Ca2PdAu in Fm-3m, +0.5% biaxial strain in the (110) plane by PET-OMat-S (machine-learned potential) => mean atomic volume 23 Å³ per atom
ordered SrSe0.5Te0.5 in R-3m, #166 by HSE06 => theoretical minimum direct energy gap 3.247 eV
Ru5Ti in Amm2, #38 by SevenNet-l3i5 (machine-learned potential) => highest Γ-point phonon frequency of the simulation cell 252.5 cm⁻¹
SrLaAgGe in F-43m by r²SCAN => density 6.116 g cm⁻³, ⟨d_NN⟩ 3.299 Å, unit-cell parameter a 7.618 Å, mean bond length between the Ge site and its 8 nearest neighbours 3.299 Å
Ir2GdSi2 in I4/mmm, #139, (001) in-plane biaxial strain of +2%, no out-of-plane cell relaxation by HSE06 => total magnetic moment per atom 0.0 μB per atom
Ga3AlAs2Sb2 in R3m by PBEsol => minimum optical phonon frequency ω_min at the Γ point (imaginary modes negative) 38.31 cm⁻¹
NiCoLa2Se6 in R-3, #148 by LDA => mean atomic volume 20 Å³ per atom
Ga2TiMg in P4/mmm, #123, -0.8% strain applied along the [001] axis by PBEsol+DMFT => maximum dynamically screened moment of a d shell in the paramagnetic state 0.217 μ_B, largest instantaneous d-shell magnetic moment 1.689 μ_B, effective mass enhancement 1.257
SnZrAl6 in Amm2, #38 by optB88-vdW (remark: doubtful: it includes the strain energy of another functional's geometry) => formation energy -0.1 eV atom⁻¹
wurtzite ZnO in P63mc, -0.8% biaxial strain in the (10-10) plane by WC => theoretical minimum direct energy gap 0.695 eV [experimental value: unstrained ZnO (wurtzite, P63mc): band gap 3.37 eV (bulk)]
NaBa2O3 in Immm, #71 by GAM => theoretical electronic band gap 0.0 eV
AgSc2Mg in Fm-3m, #225, constrained to the MgY2Ag lattice by OFR2 => mean density of states in a window of roughly ±0.2 eV centred on E_F 1.079 states/eV per atom, average v_F 3.277 10⁵ m/s
HfNiAs in P63/mmc by MS-PBEl => formation energy -0.8 eV atom⁻¹
NbTa2N3 in Amm2, #38 by LDA (remark: doubtful: it includes the strain energy of another functional's geometry) => formation energy -1.8 eV atom⁻¹
AgLuFr2Br6 in Fm-3m, #225, uniaxial [110] strain of +1.5%, laterally clamped by B1WC => theoretical minimum direct energy gap 4.348 eV
CdSr2PSb in Cmc21, #36 by PBEsol => S-wave velocity of the polycrystalline material 2.254 km s⁻¹, Debye temperature derived from elastic moduli 241.9 K
CdZn3O2S2 in C2, #5, ε_biax = +3% in the (001) plane by HSE06 => theoretical electronic band gap 2.0 eV
ZnS in P63mc, #186, 10 GPa by Stillinger-Weber (force field) => mean atomic volume 18 Å³ per atom [experimental value: ZnS (16-layer polytype, P63mc) at ambient pressure: volume 19.78 Å³/atom (diffraction)]
Ca2PdH4 in I4/mmm by r²SCAN => average electron effective mass 0.24 m_0
ordered Mg0.5Zn0.5S in P3m1, #156, ε_biax = +1.2% in the (0001) plane by DD-RSH-CAM => theoretical minimum direct energy gap 4.292 eV
3R-WS2 in R3m, -1.6% uniaxial strain along [1-100] by HSE06+D3 => mean lateral strain ε_lat 0.339 %
YAg2CsCl6 in R-3, #148 by HSE06 => minimum optical phonon frequency ω_min at the Γ point (imaginary modes negative) 28.24 cm⁻¹
PbSnSi2O8 in Cmm2, #35 by PBEsol (remark: without LO-TO splitting) => maximum zone-center phonon frequency (no LO-TO splitting) 814 cm⁻¹
B1 ZrN, ε_biax = +1.5% in the (111) plane by PBEsol => mean density of states in a window of roughly ±0.2 eV centred on E_F 0.327 states/eV per atom, average v_F 10.09 10⁵ m/s, free-carrier plasma energy averaged over all directions 8.734 eV, intraband plasma frequency ω_p (E ∥ ab) 8.714 eV, c-axis Drude plasma frequency 8.774 eV, ρ_0λ averaged over transport directions 6.721 10⁻¹⁶ Ω m² [experimental value: ZrN (Fm-3m): plasma energy 7.66 eV (film, 295 K, Drude-Lorentz fit to published optical spectra), plasma energy 7.35 eV (film, 295 K, Drude-Lorentz fit to published optical spectra), plasma energy 8.08 eV (film, Drude-Lorentz fit to a published dielectric function)]